Calculations on half-Heusler NbRuSb with an optimally tuned hybrid with spin-orbit coupling yield a calculated band gap of 0.56 eV. In experiments on In0.5Ga0.5As (alloy, F-43m), the band gap is 0.81 eV. With HSEsol, we obtain for CuPt-ordered In0.5Ga0.5As a calculated band gap of 0.49 eV. Experimentally, In0.5Ga0.5N (alloy, wurtzite, P63mc) has a band gap of 1.75 eV (film, 295 K, optical absorption). With DFT-HSE06, we obtain for InGaN2 [I-42d] a calculated band gap of 1.50 eV. Calculations on AgMg2InSe4 [Cm] with DD-r²SCANH with spin-orbit coupling yield a calculated band gap of 1.56 eV. Calculations on Lu2SnO5 [Cmcm] with TASK yield a calculated band gap of 4.65 eV. With TASK, we obtain for KCdGeAs2 [P-1] a calculated band gap of 1.62 eV. With r²SCAN+U, we obtain for Ba3Ru2O9 [C2/c] a calculated band gap of 0.54 eV. Calculations on Bi6MoO12 [R-3] with DFT-HSE06 yield a calculated band gap of 2.61 eV. Calculations on BiSb [R3m] with DFT-HSE06 yield a calculated band gap of 0.06 eV. Calculations on HgBeSe2 [I-42d] with DFT-r2SCAN yield a calculated band gap of 1.36 eV. With HSEsol, we obtain for InAl(BO3)2 [R-3] a calculated band gap of 6.20 eV. Measurements on MgSiN2 (Pna21) find a band gap of 5.6 eV (wurtzite-type superstructure, orthorhombic, powder, X-ray absorption and emission spectroscopy). With an optimally tuned hybrid, we obtain for orthorhombic MgSiN2 [Pna21] a calculated band gap of 6.44 eV. Calculations on ordered PtSe0.25S0.75 [P-4m2] with DFT-HSE06 yield a calculated band gap of 1.56 eV. Calculations on BaSnTeO6 [P312] with HSE06+D3 yield a calculated band gap of 4.79 eV. With DD-r²SCANH with spin-orbit coupling, we obtain for ThNBr [P4/nmm] a calculated band gap of 4.32 eV. With DD-r²SCANH with spin-orbit coupling, we obtain for Cu2GaBSe4 [I-4] a calculated band gap of 2.05 eV.